DFT results

crystal & space group & case & functional & theoretical band-gap energy [eV] & measured \\
\hline
CoNbNi & Cmcm & - & optB88-vdW & 0.0 & - \\
LaO$_{8}$Ta$_{2}$Y & I$\bar{4}$ & - & mBJ & 5.4 & - \\
InN (indium mononitride) & F$\bar{4}$3m & [110], [001] shear strain component = +2.25% & HSE06 hybrid DFT & 0.5 & unstrained InN (zincblende, F-43m): band gap 0.61 eV (direct) \\
C$_{10}$H$_{9}$IN$_{2}$O & P$\bar{1}$ & - & r2SCAN+D4 & 3.2 & - \\
Ni2InCuSn4 & P-3m1 & on the lattice of Ni2PdCuSn4 & r2SCAN meta-GGA & 0.0 & - \\
Pd$_{2}$PtZn$_{6}$ & C2/m & ε$_{biax}$ = -2.25% in the (001) plane & HSE06 hybrid DFT & 0.0 & - \\
Ba$_{2}$MnO$_{2}$SSeZn & P3m1 & FM state & evGW0@r2SCAN & 2.1 & - \\
stannite-type CdCu$_{2}$SiTe$_{4}$ & - & - & SOGGA11-X & 3.0 & - \\
BePb3Te3S & R3m & - & TPSS & 0.7 & - \\
La2Mo2C3 & C2/m & - & DFT-LDA & 0.0 & - \\
C$_{4}$MgN$_{8}$Zn$_{3}$ & R$\bar{3}$m & - & DSH & 4.5 & - \\
O$_{6}$SbSc$_{2}$Ti & R3 & - & r2SCAN meta-GGA & 0.7 & - \\
GeBr$_{4}$ (tetrabromogermane) & C2/c & external pressure of 8 GPa & SCAN0 & 4.6 & - \\
AlIn$_{2}$N$_{5}$Sc$_{2}$ & R3m & 25% unlike-species pairs, R3m ordering & HSE06 hybrid DFT & 3.0 & - \\
MgS$_{3}$Zn$_{2}$ & C222 & - & DFT-LDA & 2.2 & - \\
Ba$_{2}$CuFeO$_{4}$ & C2/m & external pressure of 4.5 GPa & r2SCAN+rVV10 & 1.2 & - \\
3R-gallium monoselenide & - & external pressure of 1.5 GPa & HSE06+D3 & 1.7 & GaSe (R3m) at ambient pressure: band gap 2.0 eV \\
Nb$_{5}$Sn$_{2}$V & P$\bar{4}$m2 & ε$_{biax}$ = +0.8% in the (100) plane & DFT (PBEsol) & 0.0 & - \\
SnReS$_4$ & P2/m & - & rev-vdW-DF2 & 0.0 & - \\
C$_{22}$F$_{14}$ (tetradecafluoropentacene) & C2/m & external pressure of 2 GPa & r2SCAN+rVV10 & 2.2 & C22F14 (P21/c): optical gap 1.78 eV (film, spectroscopic ellipsometry) \\
Hg$_{3}$I$_{3}$Sb & Pm & - & TASK & 0.7 & - \\
Ga$_{2}$Se$_{6}$Zn$_{3}$ & R3 & (10$\bar{1}$0) biaxial strain, ε$_{∥}$ = +2%, ε$_{⊥}$ = 0 & HSE06 hybrid DFT & 2.1 & - \\
C$_{2}$N$_{4}$O$_{4}$Te$_{3}$ & C2/c & -1.2% uniaxial deformation along [010] & rVV10 & 0.3 & - \\
C4H5F2NO2 & P21/c & at 3 GPa & r2SCAN meta-GGA & 6.1 & - \\